orthorhombic TlPS3 [Immm] | PET-OMAD-S (machine-learned potential) | volume 23.7 Å³/atom [experimental value: volume 24.65 Å³/atom (diffraction)]
tetragonal ordered Ta0.2Nb0.8 [I4/m], (001) face, 9.8 Å film | r²SCAN | near-Fermi-level density of states (DOS, window half-width ≈ 0.2 eV) 0.877 states/eV per atom